Compound; Space group; Method; Atomic volume [Å^3/atom]; expt.
NiPtAg4Cu10; Pm; DFT (r2SCAN); 13.2; -
ordered Sn0.25Ge0.75; Pmm2, No. 25; DFT (r2SCAN); 25.7; -
La4RuZn3; Fmmm, No. 69; DFT (r2SCAN); 25.3; -
zinc selenide; Pmmn, No. 59; DFT-PBEsol; 24.4; ZnSe (F-43m): volume = 22.76 Å³/atom (diffraction)
BaMgS2O8; R-3; MACE-MPA-0 (machine-learned potential); 13.2; -
Sc3Sn; Pm-3m, No. 221; BLYP; 23.7; -
SrAg2SnS2Se2; C2, No. 5; DFT (r2SCAN); 25.6; -
Pd5CuIn4; P4/mmm, No. 123; PET-MAD-S 1.6 (machine-learned potential); 16.7; -